Computed values

We ran PBEsol on SrScAu2Ga2 in P-3m1 and found that its mean atomic volume is 21 Å^3/atom.
When CGeSn4 in Cm is calculated with PBEsol, the mean atomic volume is 25 Å^3/atom.
We ran r2SCAN on AgNaS4SnZn in I-4 and found that its mean atomic volume is 24 Å^3/atom.
When AgBeNaSe4Si in I-4 is calculated with MACE-MPA-0+D3(BJ) (machine-learned potential) (remark: doubtful: it relaxed to a cell whose proportions differ from the given one's by over 8%), the mean atomic volume is 22 Å^3/atom.
When double perovskite Ba2LuNbO6 is calculated with MACE-MPA-0+D3(BJ) (machine-learned potential), the mean atomic volume is 15 Å^3/atom.
We ran LDA on Mg2SO in Cmmm and found that its mean atomic volume is 17 Å^3/atom.
When ZnAg in P-3m1 is calculated with PBEsol, the mean atomic volume is 15 Å^3/atom. Measurements on ZnAg (Pm-3m) find a volume of 15.72 Å³/atom (diffraction).
We ran r2SCAN on IrNTi2 in R-3m and found that its mean atomic volume is 12 Å^3/atom.
We ran PET-OMAD-S (machine-learned potential) on delta′-NTi2 in I4_1/amd ((100)-plane biaxial strain: -3%) and found that its mean atomic volume is 12 Å^3/atom. In the lab, unstrained NTi2 (I41/amd) shows a volume of 12.58 Å³/atom (diffraction).
When BaCu2MgO8V2 in P-3 is calculated with r2SCAN, the mean atomic volume is 12 Å^3/atom.
When AlAs in P4_2/mnm is calculated with PBEsol, the mean atomic volume is 24 Å^3/atom. Experimentally, AlAs (F-43m) has a volume of 22.67 Å³/atom (diffraction).
We ran PET-OMat-S (machine-learned potential) on NiCu2In in P4/mmm and found that its mean atomic volume is 14 Å^3/atom.